Simulation summary

HgAl2SiO6 (P-3m1); HSE06@PBE; theoretical lowest direct band-gap energy E$_{dir}$ 1.831 eV
Sn$_{2}$SSe, isolated sheet, uniaxial ε = -1.2% along the shortest lattice translation; HSE06@PBE; theoretical lowest direct band-gap energy E$_{dir}$ 1.305 eV
Hf$_{4}$SO$_{7}$ (P1); DFT-r2SCAN; theoretical lowest direct band-gap energy E$_{dir}$ 3.916 eV
Pb$_{2}$SSe (P4/mmm); DFT-r2SCAN; theoretical lowest direct band-gap energy E$_{dir}$ 0.567 eV [lab value: PbS0.5Se0.5 (alloy, Fm-3m): band gap = 0.33 eV (300 K)]